Simulation summary

1. Sr24Hf5VO36 (P-1), (011) facet: r2SCAN γ_surf 1.06 J/m2
2. Ca24Ru5MoO36 (P-3): r2SCAN incompressibility 118 GPa
3. HfTeSe4 (P2/m): r2SCAN+rVV10 interlayer sliding barrier 1.83 meV/Å², interlayer sliding barrier (at the harder gap if there are two) 1.83 meV/Å²
4. Zn2Mo3O8 (P6_3mc), (0001) facet: r2SCAN+U+rVV10 (remark: may be polar) γ_surf 1.27 J/m2
5. Hf5BN4 (I4/m), single tantalum impurity atom: r2SCAN Ta solution enthalpy 0.79 eV, enthalpy of solution of Ta at saturation 1.18 eV, volume change per Ta solute atom -3.0 Å³
6. CuInTe2 (I-42d): HSE06 theoretical smallest valence-to-conduction band separation at the same k-point 0.98 eV, bandgap calculated with spin–orbit coupling (SOC) 0.73 eV [measured: band gap = 0.96 eV, band gap = 0.95 eV]
7. Ba3Nb2O7 (I4/mmm), neutral vacancy on the O sublattice (V_O), O-rich: r2SCAN energy of formation 6.34 eV
8. CaAl2Si2 (I4/mmm): r2SCAN net magnetic moment μ 0.00 μB per atom
9. TiTa2C3 (Immm): PBEsol net magnetic moment μ 0.00 μB per atom
10. AgCdInSe3 (C222_1): HSE06 theoretical smallest valence-to-conduction band separation at the same k-point 1.07 eV
11. ScPt2Si (Cmcm), (130) facet: the study of adsorption in HSE06+D4 (starting from r2SCAN's structures) adsorption energy of hydrogen from HSE06 with the D4 dispersion correction -0.81 eV, energy of adsorption of CO from the D4-corrected HSE06 hybrid functional -1.34 eV, E_ads(H) − E_ads(CO) (HSE06+D4) 0.53 eV
12. LaGeSbO6 (P312): r2SCAN+rVV10 shear modulus 65 GPa, Young's modulus of elasticity 170 GPa
13. K2HgSnSe4 (I-42m), (211) facet: r2SCAN+rVV10 γ_surf 0.46 J/m2
14. BaSnF4 (P4/nmm): HSE06 theoretical band gap 4.40 eV
15. AgIn3P2Te2 (P-4m2), neutral vacancy on the Ag sublattice (V_Ag): r2SCAN+rVV10 net magnetic moment of the vacancy supercell relative to the pristine supercell 0.01 Bohr magnetons
16. ZnSbI (Cmcm): rev-vdW-DF2 net magnetic moment μ 0.00 μB per atom
17. CaGe2B2O8 (P-1): r2SCAN+rVV10 ρ 4.68 g/cm³, energy above the convex hull of competing phases 87 meV atom⁻¹, cohesive energy of the solid 5.88 eV per atom
18. anti-Th3P4-type La4Sb3: HSE06 theoretical band gap 0.00 eV [measured: band gap = 0 eV (anti-Th3P4 type, a metal, no gap)]
19. LiCaSb (Pnma): r2SCAN shear modulus 29 GPa, Young's modulus of elasticity 70 GPa
20. UFeIr2 (P4/mmm), (110) facet: r2SCAN γ_surf 2.20 J/m2
21. RbLi2PS4 (I-42m): DD-r2SCANH with spin-orbit coupling theoretical band gap 4.52 eV
22. InGaAsP (R3m): r2SCAN theoretical band gap 0.32 eV
23. C6H6ON2S2 (P2_1): r2SCAN+rVV10 shear modulus 5 GPa, Young's modulus of elasticity 13 GPa
24. Ru2O5 (C2/c): r2SCAN net magnetic moment μ 0.00 μB per atom
25. Pd4Cu (I4/mmm): r2SCAN ΔE_f -0.04 eV per atom
26. Ba3Cu11 (Immm): r2SCAN+rVV10 incompressibility 62 GPa
27. Zr2GaSb3 (P-4m2): r2SCAN+rVV10, for its lowest face surface energy 0.99 J/m2, workfunction ϕ 4.84 eV
28. BaMg2O3 (Immm), no spin: r2SCAN mean atomic volume 13.4 Å³ per atom
29. Rh3Si4 (Pnma), (011) facet: RPBE (remark: on (011), next to Rh) DFT-RPBE H2 dissociation barrier starting from the gas-phase molecule 0.47 eV, transition-state energy E_TS for dissociative adsorption of H2 with the RPBE functional 0.47 eV, RPBE energy of H2 fragments coadsorbed on neighboring sites 0.41 eV
30. CuHg2InS4 (Pmn2_1): HSE06 bulk modulus K at the HSE06 level 62 GPa, HSE06 shear modulus G 22 GPa, elastic modulus E at the HSE06 level 59 GPa
31. Co16CuSi15 (Fm-3m): r2SCAN ΔE_f -0.35 eV per atom
32. La2Ir7 (R-3m), (10-10) facet: r2SCAN γ_surf 1.84 J/m2